{"compound": "GeSi3", "space_group": "No. 9", "system": "uniaxial strain ∥ [100]: +1.5%", "method": "GFN1-xTB (tight binding)", "density of states within about 0.2 eV of the Fermi energy [states/eV per atom]": 0.110, "strain-induced change in total energy [meV atom⁻¹]": 1.508, "uniaxial normal stress (compression negative) [GPa]": 1.452}
{"compound": "zinc-blende cadmium selenide", "space_group": "No. 216", "system": "(110) in-plane biaxial strain of -1%", "method": "PBEsol", "cell volume per atom [A^3/atom]": 28.0, "observed": "unstrained CdSe (P63mc): volume = 28.05 Å³/atom (diffraction)"}
{"compound": "Ag2ZnSiSSe3", "space_group": "No. 8", "system": "(100) in-plane biaxial strain of -0.8%", "method": "HSE06", "lattice parameter along the a axis [Å]": 7.759, "lattice parameter b [Å]": 7.798, "length of lattice vector c [Å]": 7.224, "density [g/cm3]": 5.146, "average nearest-neighbor distance ⟨dNN⟩ [Å]": 2.327, "minimum distance from Se to its nearest neighbors [Å]": 2.282}
{"compound": "ZnLuGaSe2STe", "space_group": "No. 1", "method": "HSE06", "electron band mass [m_e]": 0.35}
{"compound": "Li2MgBr4", "space_group": "No. 65", "system": "applied [100]–[001] shear of +2.25%", "method": "LAK", "strain-induced change in total energy [meV atom⁻¹]": 0.374, "shearing stress (τ) [GPa]": 0.221}
{"compound": "NbCrN", "space_group": "No. 129", "system": "uniaxial strain ∥ [001]: -1%", "method": "r2SCAN", "remark": "without LO-TO splitting", "highest optical phonon frequency at Γ [cm-1]": 592}
{"compound": "r-boron nitride", "space_group": "No. 160", "method": "HSE06+BSE", "lowest direct exciton binding energy [eV]": 0.833, "EX (lowest bright state) [eV]": 5.169, "refractive index at 589 nm including excitonic effects": 2.209, "observed": "BN (hexagonal, P63/mmc): exciton binding energy = 150 meV (approximate); BN (zincblende, F-43m): refractive index = 2.117 (visible range)"}
{"compound": "YTiSe", "space_group": "No. 129", "method": "r2SCAN", "density [g/cm3]": 5.259, "average nearest-neighbor distance ⟨dNN⟩ [Å]": 2.762, "lattice parameter along the a axis [Å]": 3.891, "length of lattice vector c [Å]": 8.999, "average of the 6 shortest interatomic distances from the Se site [Å]": 2.854}
{"compound": "CsLaSeTe", "space_group": "No. 160", "method": "PET-OMAD-S (machine-learned potential)", "Voigt–Reuss–Hill shear modulus [GPa]": 13.51, "Hill Young's modulus EH [GPa]": 35.08, "elastic tensor component C11 [GPa]": 46.45, "elastic tensor component C12 [GPa]": 19.45, "elastic tensor component C13 [GPa]": 19.51, "elastic tensor component C33 [GPa]": 51.68}
{"compound": "TiNbC", "space_group": "No. 166", "method": "HSE06", "heat of formation [eV per atom]": -0.69}
{"compound": "GeVTe3", "space_group": "R-3", "method": "r2SCAN+rVV10", "heat of formation [eV per atom]": -0.31}
{"compound": "W2Ti2S7Se", "space_group": "No. 156", "system": "(0001) in-plane biaxial strain of -1.5%", "method": "HSE06+D3(BJ)", "density of states within about 0.4 eV of the Fermi energy [states/eV per atom]": 0.136, "strain-induced change in total energy [meV atom⁻¹]": 7.205, "average in-plane normal stress (+ tensile, − compressive) [GPa]": -4.490}
{"compound": "1T-tin(IV) selenide", "space_group": "No. 164", "system": "uniaxial strain ∥ [11-20]: +1.5%", "method": "rVV10", "cell volume per atom [A^3/atom]": 27.1, "observed": "unstrained SnSe2 (P-3m1): volume = 25.73 Å³/atom (diffraction)"}
{"compound": "SrCu2Te2", "space_group": "I4/mmm", "system": "+1.2% uniaxial strain along [100]", "method": "HSE12s+SOC", "cell volume per atom [A^3/atom]": 25.2}
{"compound": "TiIrRhPb", "space_group": "No. 119", "method": "PBEsol", "bulk modulus K [GPa]": 206}
{"compound": "Cu2VS4", "space_group": "P-42m", "method": "PET-MAD-S 1.6 (machine-learned potential)", "remark": "doubtful: it includes the strain energy of another functional's geometry", "heat of formation [eV per atom]": -0.64}
{"compound": "tantalum monoboride", "space_group": "No. 63", "system": "(001) in-plane biaxial strain of -0.8%", "method": "PBEsol", "remark": "without LO-TO splitting", "highest optical phonon frequency at Γ [cm-1]": 603}
{"compound": "AuIn2", "space_group": "No. 123", "method": "LAK", "remark": "doubtful", "⟨vF⟩ [10⁵ m/s]": 9.878}
{"compound": "chalcopyrite magnesium silicon arsenide", "method": "MACE-MPA-0 (machine-learned potential)", "heat of formation [eV per atom]": -0.31}
{"compound": "CSi3Ge4", "space_group": "No. 156", "method": "r2SCAN", "density of states within about 0.2 eV of the Fermi energy [states/eV per atom]": 0.065}
{"compound": "YIn6GaN8", "space_group": "No. 156", "method": "PET-OMAD-S (machine-learned potential)", "Voigt–Reuss–Hill shear modulus [GPa]": 37.90, "Hill Young's modulus EH [GPa]": 103.6, "elastic tensor component C11 [GPa]": 192.2, "elastic tensor component C12 [GPa]": 100.5, "elastic tensor component C13 [GPa]": 90.89, "elastic tensor component C33 [GPa]": 214.6}
{"compound": "NbCoGe", "space_group": "F-43m", "method": "r2SCAN", "lattice parameter along the a axis [Å]": 5.670, "density [g/cm3]": 8.178, "average nearest-neighbor distance ⟨dNN⟩ [Å]": 2.455, "mean Nb–neighbor distance (4 nearest neighbors) [Å]": 2.455}
{"compound": "InGaAl2Sb4", "space_group": "Pmm2", "method": "SCAN", "computed direct band gap [eV]": 0.568}
{"compound": "Pd7Zn", "space_group": "Fm-3m", "method": "PBEsol", "wavenumber of the lowest-lying optical phonon at the Brillouin zone centre (negative if imaginary) [cm-1]": 90.18, "λ": 0.281, "electron mean free path λ (300 K) [nm]": 8.074}
{"compound": "sodium hexafluoroniobate", "space_group": "No. 225", "method": "N12", "remark": "without LO-TO splitting", "highest optical phonon frequency at Γ [cm-1]": 689}
{"compound": "Ta3W2Mo", "space_group": "No. 35", "method": "PBEsol", "remark": "without LO-TO splitting", "highest optical phonon frequency at Γ [cm-1]": 214}
{"compound": "BaPdInZn2", "space_group": "No. 107", "system": "fixed BaPdInSn2 cell", "method": "PBEsol", "ρλ product along [001] [10⁻¹⁶ Ω m²]": 26.98}
{"compound": "SrNi3", "space_group": "R-3m", "method": "SevenNet-0 (machine-learned potential)", "heat of formation [eV per atom]": -0.03}
{"compound": "Mo2PtNi", "space_group": "Pmm2", "method": "RPA@r2SCAN", "heat of formation [eV per atom]": -0.18}
{"compound": "NbPdGe", "space_group": "No. 187", "system": "fixed HfPdGe cell", "method": "LDA", "computed bandgap [eV]": 0.00}
{"compound": "Ti4C3N", "space_group": "No. 65", "method": "r2SCAN+SOC", "heat of formation [eV per atom]": -1.31}
{"compound": "Rb5AuI4", "space_group": "No. 139", "system": "(001) in-plane biaxial strain of +1%", "method": "PBEsol", "cell volume per atom [A^3/atom]": 48.0}